With r2SCAN, we obtain for C15 TaBe₂ a volume per atom of 11 Å³ per atom.

Calculations on CaAgF3 (R3c) with r2SCAN yield a volume per atom of 16 Å³ per atom.

With r2SCAN+U, we obtain for cuprite-type Ag₂O (ISPIN = 1) a volume per atom of 18 Å³ per atom. In experiments on Ag2O (Pn-3m), the volume is 17.50 Å³/atom (diffraction).

Calculations on D03 TaW₃ with r2SCAN+rVV10 yield a volume per atom of 16 Å³ per atom.

Calculations on PbZrO3 (Pbam) with BEEF-vdW yield a volume per atom of 15 Å³ per atom. In experiments on PbZrO3 (Pbam), the volume is 14.25 Å³/atom (300 K, diffraction).

Calculations on Cu₂RuO₅ (I4mm, no. 107) with r2SCAN+U+rVV10 yield a volume per atom of 16 Å³ per atom.

With r2SCAN, we obtain for Zr4GaC2 (Cmcm) a volume per atom of 16 Å³ per atom.

With HSE06, we obtain for Sr₃Al₃N₅ (P1̄, no. 2) a volume per atom of 15 Å³ per atom.

Calculations on Ti₂Pt (I4/mmm, no. 139) with r2SCAN yield a volume per atom of 16 Å³ per atom.

With r2SCAN+rVV10, we obtain for luzonite-type InGa₃P₄ (P4̄3m, no. 215) a volume per atom of 21 Å³ per atom.

With r2SCAN, we obtain for TlAgS (Pnma) a volume per atom of 24 Å³ per atom.

With r2SCAN+rVV10, we obtain for Pt3TlAs (P4/nmm) a volume per atom of 18 Å³ per atom.

Calculations on Mg₃Ta₄O₁₂F₂ (R3̄m, no. 166) with r2SCAN yield a volume per atom of 13 Å³ per atom.

Calculations on Y₂In (Pnma, no. 62) with r2SCAN yield a volume per atom of 29 Å³ per atom. As measured, Y2In (P63/mmc) has a volume of 28.26 Å³/atom (diffraction).

With r2SCAN+U, we obtain for Co₂Mn₃O₈ (Pmn2₁, no. 31) a volume per atom of 10 Å³ per atom. Experimentally, it has a volume of 10.16 Å³/atom (diffraction).

With r2SCAN, we obtain for HfZrO (P-31m) a volume per atom of 16 Å³ per atom.

Calculations on Ca₂Zn₆Al (R3̄m, no. 166) with r2SCAN+rVV10 yield a volume per atom of 18 Å³ per atom.

With HSE06, we obtain for InGa3O6 (Cm) a volume per atom of 12 Å³ per atom.

Calculations on NiPt₃Si₄ (P2₁/m, no. 11) with r2SCAN yield a volume per atom of 14 Å³ per atom.

Calculations on InGa₃₅N₃₆ (P3m1, no. 156) with r2SCANh yield a volume per atom of 11 Å³ per atom.

With r2SCAN, we obtain for Cr₄ZnGaC₂ (P6̄m2, no. 187) a volume per atom of 12 Å³ per atom.

Calculations on Rh₆Ga₁₉ (C2/m, no. 12) with revTPSS yield a volume per atom of 16 Å³ per atom.

With HSE06, we obtain for Ca₁₆CN₈F₇ (P1̄, no. 2) a volume per atom of 16 Å³ per atom.

Calculations on LaPt₃Zn₂ (P6/mmm, no. 191) with r2SCAN yield a volume per atom of 18 Å³ per atom.